Simulation summary

## Pb$_3$S$_4$ (Pbam, orthorhombic)
HSE06 results
calculated minimum vertical band gap: 0.490 eV
median optical transition energy E$_{med}$: 4.152 eV

## MnPt4Zn (P4/mmm)
HSE06 results
remark: not the ground state
formation energy: -0.54 eV/atom

## In$_2$Ni$_3$ (Fddd, orthorhombic)
SevenNet-l3i5 (machine-learned potential) results
mean atomic volume: 15.3 Å^3/atom

## rock-salt YSe (Fm-3m), +1.6% uniaxial strain along [001], other dimensions held
PBEsol+SOC results
D(E) averaged from about 0.2 eV below to about 0.2 eV above E$_F$: 0.526 states/eV per atom
mean Fermi speed: 7.944 10⁵ m/s

## Ag$_3$Cr (I4/mmm, tetragonal)
SevenNet-l3i5 (machine-learned potential) results
mean atomic volume: 17.7 Å^3/atom

## C$_7$H$_6$ClNO$_2$ (P$\bar{1}$, triclinic), at 6 gigapascals
r2SCAN results
remark: doubtful
electron effective mass m*: 3.90 m₀

## ordered Zr$_{0.5}$Ti$_{0.5}$C (P$\bar{3}$m1, trigonal)
r2SCAN results
D(E) averaged from about 0.4 eV below to about 0.4 eV above E$_F$: 0.148 states/eV per atom
isotropic shear modulus μ (Hill approximation): 172.0 GPa
isotropic Young's modulus in the Voigt–Reuss–Hill (VRH) scheme: 416.8 GPa
single-crystal elastic constant C11: 468.1 GPa
single-crystal elastic constant C12: 125.5 GPa
single-crystal elastic constant C13: 128.7 GPa

## Hg$_2$ZnMg$_3$S$_4$Se$_2$ (P1, triclinic)
PBEsol results
electron effective mass m*: 0.17 m₀

## ZnAuPtNi (P4/mmm, tetragonal), FM spin arrangement
r2SCAN results
formation energy: -0.24 eV/atom

## Cr3C2 (P4/mbm), +1.5% biaxial strain in the (110) plane
PBEsol results
mean atomic volume: 8.4 Å^3/atom
experiment: unstrained Cr3C2 (Pnma): volume 8.98 Å³/atom (diffraction)

## NbVO4 (Pmc21)
r2SCAN-L results
largest local spin magnetic moment μ$_{spin}$: 1.740 μ_B

## V5Te2 (I4/mmm)
r2SCAN+D3(BJ) results
mean atomic volume: 17.1 Å^3/atom